First-principles data

DFT (PBEsol) run on K₂LiBi (Cmcm, #63) finished: average electron effective mass = 0.10 mₑ
hybrid DFT (HSE06) run on YMnFeGe₂ (I4̄m2, #119), biaxial ε_∥ = -0.75%, (001) plane finished: total magnetic moment per atom = 1.2 μB per atom
DFT-LDA run on hexagonal WSi₂ finished: mean atomic volume = 13 Å3/atom; vs measured: WSi2 (I4/mmm): volume = 13.48 Å³/atom (diffraction)
MS-B86bl run on Zr4S2Se5Te (P3m1), -1.5% biaxial strain in the (0001) plane finished: calculated bandgap = 0.0 eV
PET-OMAD-S (machine-learned potential) run on ordered WSi₁.₅Ge₀.₅ (Amm2, #38) finished: frequency of the lowest Γ-point optical mode (negative values denote imaginary frequencies) = 145.3 cm⁻¹
PET-OMat-S (machine-learned potential) run on NbIr₂Co (Amm2, #38) (remark: without LO-TO splitting) finished: highest Γ-point phonon frequency = 224 cm⁻¹
HSE12s run on Zr2Sn (P4/nmm), on the lattice of Zr2Ge finished: DOS within ~0.2 eV of E_F = 0.524 states/eV per atom
DFT (PBEsol) run on CaSiN2 (I-42d) finished: static dielectric constant ε_0 = 15